Simulation summary

Calculations on hexagonal ZrBrCl [P6$_{3}$mc] with r²SCAN+rVV10 yield a volume per atom of 23.1 Å^3/atom.
Calculations on cubic calcium oxide (CaO) [F-43m] with r²SCAN yield a volume per atom of 17.7 Å^3/atom. In experiments on CaO (Fm-3m), the volume is 13.97 Å³/atom (293 K, diffraction).
Calculations on Cs2Cd3Se4 [Ibam] with r²SCAN+rVV10 yield a net spin moment of 0.00 Bohr magnetons per atom.
Calculations on orthorhombic LiNiVF$_{7}$ [C222$_{1}$] (element: Li) with r²SCAN+U yield an energy above hull after full Li removal of 32 meV/atom.
Calculations on TbGaF6 [Fm-3m] with GGA-PBE yield a ΔE$_{f}$ of -3.36 eV per atom.
Calculations on tetragonal GdTiSi [P4/nmm] with r²SCAN yield a mass density of 6.15 g/cm³, a signed distance to the hull of all other phases (positive above) of -23 meV/atom, a crystal binding energy relative to isolated atoms of 5.17 eV per atom and a DOS at E$_{F}$ of 0.66 per eV per atom.
Calculations on cubic thallium tetrathiophosphate (Tl$_{3}$PS$_{4}$) [I-43m] with r²SCAN (remark: the crystal is unstable) yield an energy release (−ΔE) on reactive uptake of O$_{2}$ of 5.03 eV per molecule.
With HSE, we obtain for perovskite BaZrS3 [Pnma] a HSE06 band gap of 1.82 eV. Experimentally, it has a band gap of 1.81 eV (distorted perovskite, ceramic, 300 K, photoluminescence).